With DFT (r2SCAN), we obtain for ordered Mg0.25Cd0.75Pd (I4/mmm) a ρ of 9.84 g/cm^3, a decomposition energy (negative if stable) of -1 meV per atom, an atomization energy per atom of 3.20 eV atom⁻¹ and a DOS at E_F of 0.22 per eV per atom.

With the study of doping limits (r2SCAN+rVV10, against HSE06's band edges), we obtain for MgAl2MoTe2S4 (R3m) a lowest Fermi level attainable by p-type doping, referenced to the VBM of 0.95 eV and an E_CBM − E_pin for n-type doping of -0.34 eV.

Calculations on SrCuScS3 (Cmcm) with DFT (r2SCAN) yield a r2SCAN electronic dielectric constant of 6.82.

With DFT (r2SCAN), we obtain for Zn5Re2N8 (P-4) a bulk modulus B of 117 GPa.

With the study of a defect (r2SCAN, against HSE06's band edges), we obtain for Ge substituting for As (Ge_As) in ZrAs2O5 (C2/c) a defect formation energy at mid-gap under the most favorable growth conditions of 1.30 eV.

With r2SCAN+rVV10, we obtain for a (100)-oriented surface of CuBS2 (Cmc2_1) an E_surf of 0.28 J m⁻².

With DFT (r2SCAN), we obtain for ZrFeSb (F-43m) a formation enthalpy of -0.42 eV atom⁻¹.

Calculations on Sr2AuO2Cl (R-3m) with DFT (r2SCAN) yield a net spin moment of 0.00 Bohr magnetons per atom.

With DFT (r2SCAN), we obtain for C15 LuRh2 a modulus of rigidity (G) of 74 GPa and an E of 196 GPa.

Calculations on Re4CN (P-6m2) with DFT (r2SCAN) yield a formation enthalpy of -0.07 eV atom⁻¹.

Calculations on SrAl2Ge2 (P-3m1) with hybrid DFT (HSE06) yield a calculated band gap E_g of 0.00 eV.

Calculations on CsLa2Ir2Si7 (Cmcm) with DFT (r2SCAN) yield a specific surface energy of the easiest face in its most favourable termination of 0.04 J m⁻² and a work function of the most stable termination of the lowest-energy surface of 1.31 eV.

Calculations on Ag16Cd7PdGe8S32 (P1) with r2SCANh yield a net spin moment of 0.00 Bohr magnetons per atom.

Calculations on Cs2Rb4CaV2O8Te (P-3m1) with DFT (r2SCAN) yield a net spin moment of 0.00 Bohr magnetons per atom.

With RPBE, we obtain for a (101)-oriented surface of MgRhSi (Pnma) a RPBE ΔE_ads(*H) of -0.40 eV.

Calculations on Au4AlS2 (P-3) with DFT (r2SCAN) yield a ρ of 11.74 g/cm^3, a decomposition energy (negative if stable) of 132 meV per atom, an atomization energy per atom of 3.67 eV atom⁻¹ and a DOS at E_F of 0.27 per eV per atom.

Calculations on SrO (P4/mnc) with DFT (r2SCAN) yield a bulk modulus B of 80 GPa. When SrO (Fm-3m) is measured, the bulk modulus is 91.2 GPa (adiabatic).

Calculations on GdPaO4 (I4_1/amd) with hybrid DFT (HSE06) yield a calculated band gap E_g of 4.44 eV.

Calculations on TiGaSb (P4/nmm) with DFT (r2SCAN) (remark: the magnetic order is undecided) yield a net spin moment of 0.00 Bohr magnetons per atom.

Calculations on DyAg3Te3 (R-3) with r2SCAN+rVV10 yield a formation enthalpy of -0.64 eV atom⁻¹.

With hybrid DFT (HSE06), we obtain for Cs2TcO3F3 (P3m1) a calculated band gap E_g of 4.70 eV.

With DFT (r2SCAN), we obtain for NiGe2O6 (Pnma) a ρ of 5.96 g/cm^3, a decomposition energy (negative if stable) of 25 meV per atom and an atomization energy per atom of 4.76 eV atom⁻¹.

Calculations on Ba2PdGe (P21/m) with DFT-PBEsol yield a modulus of rigidity (G) of 10 GPa and an E of 27 GPa.

Calculations on HfTa9O25 (P-1) with DFT (r2SCAN) yield a decomposition energy (negative if stable) of 45 meV per atom.

Calculations on a (0001)-oriented surface of HfAu8 (P-31m) with DFT (r2SCAN) yield a vacuum work function of 4.85 eV.

Calculations on a (001)-oriented surface of LaSc2TlN (P4/mmm) with DFT (r2SCAN) yield an E_surf of 0.73 J m⁻².

With r2SCAN, for its lowest face, we obtain for NaTa7W10Sb2 (P4/mmm) a surface energy of 0.33 J m⁻² and a work function of 1.61 eV.

Calculations on CoSiTe (P2_1/c) with r2SCAN+rVV10 yield a mean atomic volume of 16.9 Å³ per atom.

With r2SCAN+rVV10, we obtain for CuS2 (P-42_1m) a mean atomic volume of 18.1 Å³ per atom. As measured, CuS2 (P21) has a volume of 15.46 Å³/atom (293 K, diffraction).

With SCAN, we obtain for cubic GaAs a formation enthalpy of -0.38 eV atom⁻¹. In experiments on it, the formation enthalpy is -71 kJ/mol (298 K).

With DFT (r2SCAN), we obtain for a (120)-oriented surface of ZnBe4Te5 (I-4) an E_surf of 0.41 J m⁻².

Calculations on Hf (I-43d) with DFT (r2SCAN) yield a mean atomic volume of 22.4 Å³ per atom. Measurements on Hf (P63/mmc) find a volume of 22.38 Å³/atom (diffraction).